According to r2SCAN+D3(BJ), monoclinic Nb2PdS4Se2 in C2/m, No. 12 (-1% strain applied along the [010] axis) has a lattice constant a of 12.17 Å, a lattice constant b of 3.268 Å, a lattice constant c of 9.966 Å, a density of 5.339 g/cm³, a mean distance to the nearest neighbour of 2.424 Å and a shortest distance from Nb to its first shell of neighbours of 2.470 Å.
According to r²SCAN, ZrS in P4/nmm (+1% biaxial strain in the (001) plane) has a lattice constant a of 3.636 Å, a lattice constant c of 5.510 Å, a density of 5.620 g/cm³, a mean distance to the nearest neighbour of 2.640 Å, a shortest distance from S to its first shell of neighbours of 2.640 Å and a longest distance from S to its first shell of neighbours of 2.839 Å. In experiments on unstrained ZrS (P4/nmm), a = 3.55, c = 6.31 Å (diffraction).